Computed values

cubic Laves phase SrPd2 (Fd-3m)
functional: MS2
density of states within about 0.2 eV of the Fermi level: 0.479 states/eV per atom

Sb2AlNAs2 (I-4m2), on the lattice of In2AlNAs2
functional: SCAN
density of states within about 0.2 eV of the Fermi level: 0.322 states/eV per atom

face-centered cubic titanium
functional: GGA-PBEsol
density of states within about 0.2 eV of the Fermi level: 1.645 states/eV per atom
mean Fermi velocity: 3.566 10⁵ m/s
Drude plasma energy (mean over directions): 6.030 eV
resistivity times mean free path, ρλ (mean over directions): 5.264 10⁻¹⁶ Ω m²
expt.: Ti (P63/mmc): plasma energy = 2.52 eV (Drude fit by eye to infrared optical constants)

CaRu2P2 (I4/mmm), using the LaRu2P2 cell parameters
functional: r2SCAN meta-GGA
density of states within about 0.2 eV of the Fermi level: 0.331 states/eV per atom
Drude plasma energy (mean over directions): 4.075 eV
Drude plasma energy (in the basal plane): 4.067 eV
Drude plasma energy (along c): 4.092 eV
resistivity times mean free path, ρλ (mean over directions): 18.50 10⁻¹⁶ Ω m²
resistivity times mean free path, ρλ (in the basal plane): 18.76 10⁻¹⁶ Ω m²

Ba (barium) (Im-3m), under uniaxial strain of -2.4% in the [111] direction
functional: DFT-LDA
density of states within about 0.2 eV of the Fermi level: 1.217 states/eV per atom
mean Fermi velocity: 3.958 10⁵ m/s
Drude plasma energy (mean over directions): 3.625 eV
Drude plasma energy (in the basal plane): 3.653 eV
Drude plasma energy (along c): 3.569 eV
resistivity times mean free path, ρλ (mean over directions): 19.71 10⁻¹⁶ Ω m²

TiMo2Al (P4/mmm)
functional: GGA-PBEsol
density of states within about 0.2 eV of the Fermi level: 0.702 states/eV per atom
mean Fermi velocity: 3.891 10⁵ m/s
shear modulus (Hill average): 76.86 GPa
Young's modulus (Hill average): 200.2 GPa
elastic constant C11: 242.6 GPa
elastic constant C12: 145.4 GPa

ZrWAl6 (P4/mmm)
functional: GGA-PBE
density of states within about 0.2 eV of the Fermi level: 0.359 states/eV per atom

TiNb2 (P-3m1), using the TiW2 cell parameters
functional: PBE+SOC
density of states within about 0.2 eV of the Fermi level: 1.298 states/eV per atom
mean Fermi velocity: 2.921 10⁵ m/s

Cr3Si-type V3Ge, using the V3Si cell parameters
functional: GGA-PBEsol
density of states within about 0.2 eV of the Fermi level: 1.457 states/eV per atom
largest spin moment on one atom: 0.000 μB

Al (aluminum), +1% equibiaxial strain in (110)
functional: PBE+D3(BJ)
density of states within about 0.2 eV of the Fermi level: 0.397 states/eV per atom
mean Fermi velocity: 14.38 10⁵ m/s
Drude plasma energy (mean over directions): 12.39 eV
resistivity times mean free path, ρλ (mean over directions): 5.059 10⁻¹⁶ Ω m²
expt.: unstrained Al (Fm-3m): plasma energy = 14.76 eV (Drude fit to measurements, epsilon infinity taken as 1), product of resistivity and mean free path = 7.6 10⁻¹⁶ Ω m² (single crystal, by Fuchs' model, residual resistivity against thickness)

bcc rubidium, +1.6% equibiaxial strain in (111)
functional: GGA-PBEsol
density of states within about 0.2 eV of the Fermi level: 0.892 states/eV per atom
mean Fermi velocity: 7.347 10⁵ m/s
Drude plasma energy (mean over directions): 3.773 eV
Drude plasma energy (in the basal plane): 3.774 eV
Drude plasma energy (along c): 3.771 eV
resistivity times mean free path, ρλ (mean over directions): 25.24 10⁻¹⁶ Ω m²
expt.: unstrained Rb (Im-3m): plasma energy = 3.65 eV (from optical plasma edge, core polarisation neglected)

δ′-NbN (P63/mmc)
functional: RPBE
density of states within about 0.2 eV of the Fermi level: 0.216 states/eV per atom
mean Fermi velocity: 4.216 10⁵ m/s

Ti2NbCN2 (I4mm), using the Hf2NbCN2 cell parameters
functional: GGA-PBEsol
density of states within about 0.2 eV of the Fermi level: 0.381 states/eV per atom

L12 TaCo3 (Pm-3m)
functional: TPSS
density of states within about 0.2 eV of the Fermi level: 0.881 states/eV per atom
mean Fermi velocity: 2.671 10⁵ m/s

In (I4/mmm)
functional: r2SCAN meta-GGA
density of states within about 0.2 eV of the Fermi level: 0.424 states/eV per atom
mean Fermi velocity: 15.78 10⁵ m/s

NaCl-type scandium monosulfide, pressure: 2.5 GPa
functional: GGA-PBE
density of states within about 0.2 eV of the Fermi level: 0.494 states/eV per atom
mean Fermi velocity: 7.627 10⁵ m/s

B32 lithium aluminide
functional: r2SCAN meta-GGA
density of states within about 0.2 eV of the Fermi level: 0.135 states/eV per atom

L12 zirconium trialuminide
functional: GGA-PBEsol
density of states within about 0.2 eV of the Fermi level: 0.447 states/eV per atom
mean Fermi velocity: 7.459 10⁵ m/s
shear modulus (Hill average): 71.25 GPa
Young's modulus (Hill average): 175.6 GPa
elastic constant C11: 189.3 GPa
elastic constant C12: 69.13 GPa
expt.: ZrAl3 (I4/mmm): Young's modulus = 200 GPa (295 K, Berkovich nanoindentation)

rock-salt niobium carbide (Fm-3m)
functional: GGA-PBEsol
density of states within about 0.2 eV of the Fermi level: 0.361 states/eV per atom
mean Fermi velocity: 8.190 10⁵ m/s
Drude plasma energy (mean over directions): 7.586 eV
resistivity times mean free path, ρλ (mean over directions): 7.063 10⁻¹⁶ Ω m²

B2 cobalt aluminide
functional: GGA-PBEsol
density of states within about 0.2 eV of the Fermi level: 0.410 states/eV per atom
mean Fermi velocity: 3.253 10⁵ m/s
shear modulus (Hill average): 119.9 GPa
Young's modulus (Hill average): 298.8 GPa
elastic constant C11: 305.0 GPa
elastic constant C12: 141.5 GPa
expt.: Young's modulus = 294 GPa (B2)

AlB2-type scandium diboride
functional: r2SCAN meta-GGA
density of states within about 0.2 eV of the Fermi level: 0.281 states/eV per atom
mean Fermi velocity: 6.308 10⁵ m/s
Drude plasma energy (mean over directions): 5.589 eV
Drude plasma energy (in the basal plane): 5.713 eV
Drude plasma energy (along c): 5.333 eV
resistivity times mean free path, ρλ (mean over directions): 10.52 10⁻¹⁶ Ω m²

hcp scandium (P63/mmc)
functional: GGA-PBEsol
density of states within about 0.2 eV of the Fermi level: 1.916 states/eV per atom
mean Fermi velocity: 2.446 10⁵ m/s
shear modulus (Hill average): 34.44 GPa
Young's modulus (Hill average): 86.10 GPa
elastic constant C11: 107.1 GPa
elastic constant C12: 38.97 GPa
expt.: shear modulus = 29.1 GPa (hexagonal), Young's modulus = 74.4 GPa (hexagonal), C11 = 99.3 GPa (α, hcp, 300 K), C12 = 45.7 GPa (hcp, single crystal, 298 K)

hcp magnesium
functional: GGA-PBEsol
density of states within about 0.2 eV of the Fermi level: 0.427 states/eV per atom
shear modulus (Hill average): 20.31 GPa
Young's modulus (Hill average): 51.72 GPa
elastic constant C11: 65.53 GPa
elastic constant C12: 26.45 GPa
elastic constant C13: 21.77 GPa
expt.: shear modulus = 16.5 GPa (hcp), Young's modulus = 45 GPa (hexagonal), C11 = 59.3 GPa (hexagonal, single crystal, 298 K), C12 = 25.7 GPa (hexagonal, single crystal, 298 K), C13 = 21.44 GPa (hcp, single crystal, 300 K)

NiAs-type lanthanum monoiodide
functional: r2SCAN meta-GGA
density of states within about 0.2 eV of the Fermi level: 0.489 states/eV per atom
mean Fermi velocity: 3.810 10⁵ m/s